DFT results

Formula & Symmetry & System & Theory & Remark & Calculated band gap [eV] & experimental value \\
\hline
B2 AuCs & - & - & BEEF-vdW & - & 1.3 & optical gap = 2.5 eV (strong excitonic absorption threshold, weaker absorption at lower energies, optical absorption) \\
tetragonal KBH$_{4}$ & - & - & AM05 & - & 6.0 & - \\
cesium samarium cadmium selenide (CsSmCdSe$_{3}$) & Cmcm & on the r2SCAN+rVV10 structure & LC-ωPBE & 4f levels left out & 7.7 & band gap = 2.45 eV (single crystal, (001) face) \\
EuLi$_{2}$GeS$_{4}$ & I$\bar{4}$2m & - & PBE0 & - & 2.9 & band gap = 2.54 eV \\
Cs$_{2}$Ge$_{3}$Se$_{8}$Zn & P2$_{1}$2$_{1}$2$_{1}$ & on the r2SCAN+rVV10 structure & G₀W₀@r²SCAN, plus r²SCAN's shift by spin-orbit coupling & - & 2.8 & band gap = 2.31 eV (orthorhombic) \\
SnP2S6 & R3 & - & OFR2 & - & 1.3 & band gap = 2.3 eV (layered rhombohedral R3, single crystal, UV-Vis-NIR transmission) \\
Pd(IO3)2 & Pbca & on the r2SCAN+rVV10 structure & PBEsol with its own U and V & - & 2.9 & - \\
ytterbium titanium oxide (Yb$_{2}$Ti$_{2}$O$_{7}$) & Fd$\bar{3}$m & - & B3LYP & - & 3.6 & - \\
strontium bismuth oxide (Sr$_{2}$Bi$_{2}$O$_{5}$) & Pnma & on the r2SCAN structure & r²SCAN0 & - & 4.2 & - \\
P$_{2}$Se$_{5}$ & P2$_{1}$/c & on the r2SCAN+rVV10 structure & G₀W₀@r²SCAN & - & 2.3 & - \\
ilmenite-type BiNaO$_{3}$ & - & on the r2SCAN structure & G₀W₀@HSE06 & - & 3.5 & band gap = 2.62 eV \\
Ag$_{2}$NbS$_{8}$P$_{2}$ & Pnma & - & DFT-PBE & - & 1.6 & - \\
monoclinic Al$_{2}$SrO$_{4}$ & - & - & B3LYP & - & 6.2 & band gap = 6.5 eV \\
Cu$_{12}$Sb$_{4}$S$_{13}$ & I$\bar{4}$3m & - & r²SCAN0 & - & 0.0 & - \\
orthorhombic BeSiN$_{2}$ & - & - & SCAN & - & 5.8 & - \\
gallium tin sulfide (Ga$_{4}$SnS$_{7}$) & Pc & on the r2SCAN structure & G₀W₀@r²SCAN & - & 3.8 & band gap = 3.1 eV (monoclinic) \\